CN2Ta4 [I4/mmm, #139] by DFT (PBE) -> V/N 12.1 Å³ per atom
BiGaSe2Te [P3m1, #156], under 0.5 GPa by DFT-LDA -> V/N 24.9 Å³ per atom
Sc2InAlN4 [P2/m], +1.5% uniaxial strain along [001] by DFT (PBE) -> V/N 11.3 Å³ per atom
Ag2GaAlS4 [Fmm2] by DFT (PBEsol) -> V/N 20.8 Å³ per atom
CdPbSSe [R3m, #160] by CHGNet 0.3.0 (machine-learned potential) -> V/N 25.3 Å³ per atom
RbF [F-43m] by r2SCAN meta-GGA -> V/N 29.6 Å³ per atom; vs experiment: RbF (Fm-3m): volume = 22.43 Å³/atom (diffraction)
AgIn [P4/mmm, #123], (001) in-plane biaxial strain of +1.2% by PET-OMat-S (machine-learned potential) -> V/N 21.3 Å³ per atom
C2Ir5Mg2V [P4/mbm, #127] by DFT (PBE) -> V/N 13.1 Å³ per atom